DFT results

Formula	Space group	Case	Method	Remark	Result	experiment
SnBiSbTe₄	R3m	freestanding sheet, 1 ML	DFT-LDA	-	formation energy -0.14 eV per atom	-
SrTaNO₂	Pmc2₁	(010) face, 5.7 Å thick layer	MACE-MPA-0 (machine-learned potential)	-	surface energy 0.99 J/m²	-
zinc-blende AlAs	-	(110) face, 12.2 Å thick layer	vdW-DF-C09	-	electron affinity 4.24 eV	AlAs (F-43m): electron affinity 3.5 eV (300 K)
HfTiTe₂Se₂	-	freestanding sheet	DFT-LDA	-	work function 5.25 eV	-
HfMoN₂	P6̄m2	(112̄0) face, 4.4 Å thick layer	GGA-PBE	-	mean distance to the nearest neighbour 2.113 Å; distance between the film's outermost nuclei 2.981 Å; shortest distance between two atoms 2.074 Å	-
TaW₂	Fmmm	(001) face, 20.3 Å thick layer	rev-vdW-DF2	doubtful: it includes the strain energy of another functional's geometry	surface energy 3.48 J/m²	-
BiAl₃O₆	R3	Ge on the Bi site, sublattice concentration 1/4	GGA-PBE	-	net spin moment of the cell 1 μB; largest spin moment on one atom 0.221 μB	-
Cd4ZnTe5	Imm2	(100) surface, 4.6 Å film	HSE06@PBE	-	electron affinity 3.18 eV	-
ordered AlTe₀.₅Se₀.₅	-	freestanding sheet	GGA-PBEsol	doubtful	electron affinity 3.73 eV	-
baddeleyite-type TaNO	-	(001) face, 5.2 Å thick layer	PBE0@PBE	-	calculated band gap 3.74 eV	bulk TaNO (P21/c): band gap 2.4 eV (powder, metal-loaded photocatalyst)
HgSnN2	P3m1	(11-20) surface, 7.1 Å film	PET-OMat-S (machine-learned potential)	-	surface energy 0.66 J/m²	-
SnSeTe	P3m1	(11-20) surface, 4.1 Å film	GGA-PBEsol	-	surface energy 0.39 J/m²	-
TiMoN₂	P3̄m1	-	PET-MAD-S 1.6 (machine-learned potential)	-	volume 9.9 Å³ per atom	-
PtPdSi2	Pmc21	(010) surface, 18.0 Å film	GGA-PBEsol	-	surface energy 2.25 J/m²	-
ordered InTe₀.₅Se₀.₅	R3m	-	PW91	doubtful: the gap is so narrow that the bands may be inverted	hole mass (harmonic mean over directions) 0.156 m_e	-
SrIr2	Fd-3m	neutral Ir vacancy, 24-atom cell, Sr-rich	PET-OMat-S (machine-learned potential)	-	formation energy 0.53 eV	-
TiPtS2Se2	P-3m1	-	rev-vdW-DF2	-	lattice constant a 3.585 Å; lattice constant c 10.96 Å	-
orthorhombic PdS₂	-	freestanding sheet, 2L	rev-vdW-DF2	-	ionization energy 5.39 eV	-
SnSiO4	P21/c	-	PET-OMat-S+D3(BJ) (machine-learned potential)	-	volume 9.9 Å³ per atom	-
Cd₅S₂SeTe₂	R3m	-	Stillinger-Weber (force field)	-	elastic constant C44 25.65 GPa; Poisson's ratio (Hill average) 0.271; longitudinal speed of sound in a polycrystal 3.919 km/s; transverse speed of sound in a polycrystal 2.196 km/s; elastic Debye temperature 237.3 K	-
Zr2NiZnAl2	C2/m	(010) surface, 3.8 Å film	GGA-PBEsol	-	calculated band gap 0.00 eV	-
Sb₂SeTe₂	C2/m	-	GGA-PBEsol	without LO-TO splitting	highest zone-center phonon 178 cm⁻¹	Sb2SeTe2 (rhombohedral tetradymite-type, R-3m): highest zone-centre phonon 168 cm⁻¹ (300 K, polarised micro-Raman)
1T-HfS₂	P3̄m1	freestanding sheet, 2L	HSE	-	calculated band gap 1.94 eV	bulk HfS2 (P-3m1): band gap 1.96 eV
Ba₄Mg₂In₂SiGe₃	Fmm2	-	GGA-PBEsol	-	volume 30.1 Å³ per atom	-
MgCd3Te4	R3m	(11-20) surface, 11.5 Å film	DFT-LDA	-	electron affinity 3.88 eV	-
B1 LaSb	-	(001) face, 16.4 Å thick layer	GGA-PBEsol	-	calculated band gap 0.00 eV	bulk LaSb (NaCl type, Fm-3m): band gap 0 eV (a metal, no gap)
SiO₂	Pna2₁	(010) face, 17.8 Å thick layer	GGA-PBE	-	surface energy 1.87 J/m²	SiO2 (amorphous, fused silica): mean surface energy 0.3 J/m² (approximate, solid-vapour)
Hf	Fm-3m	(110) surface, 9.4 Å film	optB86b-vdW	doubtful: it includes the strain energy of another functional's geometry	surface energy 2.00 J/m²	-
ordered Hf₀.₅Ti₀.₅N	P6̄m2	(112̄0) face, 6.1 Å thick layer	GGA-PBE	doubtful: it includes the strain energy of another functional's geometry	surface energy 2.64 J/m²	-
InGa2As3	I-4m2	-	GGA-PBE	doubtful	shear modulus (Hill average) 30.24 GPa; Young's modulus (Hill average) 76.86 GPa; elastic constant C11 95.46 GPa; elastic constant C12 31.01 GPa; elastic constant C13 40.21 GPa; elastic constant C33 89.20 GPa	-
GeSb₂Se₄	R3m	-	AM05	doubtful: the gap is so narrow that the bands may be inverted	hole mass (harmonic mean over directions) 0.150 m_e	-
Ti₂PtNiSi₂	Pmc2₁	neutral Ti on the Pt site, 24 atoms per supercell, pure elements as reference	DFT-LDA	doubtful: it includes the strain energy of another functional's geometry	formation energy 1.71 eV	-